First-principles data

With r²SCAN, we obtain for LaNiGeSi (Cmcm) (remark: metallic, and in good metals electrons carry most of the heat) a Pugh's ductility index (B/G) of 1.65, a compressional wave velocity of 5.39 km s⁻¹, a speed of sound (transverse waves) of 3.12 km s⁻¹, an average sound velocity of 3.47 km s⁻¹, a Debye temperature of 390 K and a minimum phonon thermal conductivity of 0.92 W/m·K.
Calculations on ZnGa2TeS3 (P1) with r²SCAN yield a Pugh's ductility index (B/G) of 1.70, a compressional wave velocity of 4.42 km s⁻¹, a speed of sound (transverse waves) of 2.54 km s⁻¹, an average sound velocity of 2.82 km s⁻¹, a Debye temperature of 293 K and a minimum phonon thermal conductivity of 0.65 W/m·K.
With r²SCAN, we obtain for HfZnAl4 (Cmmm) (remark: metallic, and in good metals electrons carry most of the heat) a Pugh's ductility index (B/G) of 1.91, a compressional wave velocity of 5.47 km s⁻¹, a speed of sound (transverse waves) of 3.04 km s⁻¹, an average sound velocity of 3.38 km s⁻¹, a Debye temperature of 396 K and a minimum phonon thermal conductivity of 0.99 W/m·K.
With r²SCAN, we obtain for Ru6Al5P (Immm) (remark: metallic, and in good metals electrons carry most of the heat) a Pugh's ductility index (B/G) of 1.91, a compressional wave velocity of 6.90 km s⁻¹, a speed of sound (transverse waves) of 3.83 km s⁻¹, an average sound velocity of 4.27 km s⁻¹, a Debye temperature of 541 K and a minimum phonon thermal conductivity of 1.5 W/m·K.
With r2SCAN+rVV10, we obtain for ordered Mg0.75Cd0.25Te (P-43m) a Pugh's ductility index (B/G) of 3.00, a compressional wave velocity of 3.65 km s⁻¹, a speed of sound (transverse waves) of 1.75 km s⁻¹, an average sound velocity of 1.97 km s⁻¹, a Debye temperature of 182 K and a minimum phonon thermal conductivity of 0.38 W/m·K.
With r²SCAN, we obtain for Sc3Rh2 (P4/mmm) (remark: metallic, and in good metals electrons carry most of the heat) a Pugh's ductility index (B/G) of 2.24, a compressional wave velocity of 5.27 km s⁻¹, a speed of sound (transverse waves) of 2.79 km s⁻¹, an average sound velocity of 3.12 km s⁻¹, a Debye temperature of 353 K and a minimum phonon thermal conductivity of 0.87 W/m·K.
Experimentally, BaCu2SnS4 (P3121) has a Debye temperature of 275 K (from the low-temperature heat capacity, on a polycrystal). With r²SCAN, we obtain for BaCu2SnS4 (P3121) a Pugh's ductility index (B/G) of 2.12, a compressional wave velocity of 4.58 km s⁻¹, a speed of sound (transverse waves) of 2.46 km s⁻¹, an average sound velocity of 2.75 km s⁻¹, a Debye temperature of 287 K and a minimum phonon thermal conductivity of 0.65 W/m·K.
Calculations on MgAgAs-type HoAuSn with r²SCAN yield a Pugh's ductility index (B/G) of 1.93, a compressional wave velocity of 3.81 km s⁻¹, a speed of sound (transverse waves) of 2.11 km s⁻¹, an average sound velocity of 2.35 km s⁻¹, a Debye temperature of 240 K and a minimum phonon thermal conductivity of 0.53 W/m·K.
With r²SCAN, we obtain for Ga4SnO7 (Pmn21) a Pugh's ductility index (B/G) of 1.68, a compressional wave velocity of 3.99 km s⁻¹, a speed of sound (transverse waves) of 2.30 km s⁻¹, an average sound velocity of 2.56 km s⁻¹, a Debye temperature of 311 K and a minimum phonon thermal conductivity of 0.80 W/m·K.
Calculations on CaNi2GeP (I4mm) with r²SCAN (remark: metallic, and in good metals electrons carry most of the heat) yield a Pugh's ductility index (B/G) of 1.78, a compressional wave velocity of 5.76 km s⁻¹, a speed of sound (transverse waves) of 3.26 km s⁻¹, an average sound velocity of 3.63 km s⁻¹, a Debye temperature of 436 K and a minimum phonon thermal conductivity of 1.1 W/m·K.
Calculations on CuCd2InS4 (I-42m) with r²SCAN yield a Pugh's ductility index (B/G) of 3.12, a compressional wave velocity of 4.46 km s⁻¹, a speed of sound (transverse waves) of 2.11 km s⁻¹, an average sound velocity of 2.38 km s⁻¹, a Debye temperature of 248 K and a minimum phonon thermal conductivity of 0.59 W/m·K.
With r²SCAN, we obtain for CrAlGe (Fdd2) (remark: metallic, and in good metals electrons carry most of the heat) a Pugh's ductility index (B/G) of 1.25, a compressional wave velocity of 5.58 km s⁻¹, a speed of sound (transverse waves) of 3.47 km s⁻¹, an average sound velocity of 3.82 km s⁻¹, a Debye temperature of 464 K and a minimum phonon thermal conductivity of 1.2 W/m·K.